Computed values

Ag7AuAl2Sb [Cm]; SOGGA11; V/N 19 Å^3/atom
EuCrO4 [I41/amd]; DFT-PBEsol; V/N 14 Å^3/atom [experiment: volume = 13.76 Å³/atom (diffraction)]
C40 TiSi2; HISS; V/N 14 Å^3/atom [experiment: TiSi2 (Fddd): volume = 14.14 Å³/atom (diffraction)]
In3SbTe2 [Immm]; DFT-PBEsol; V/N 28 Å^3/atom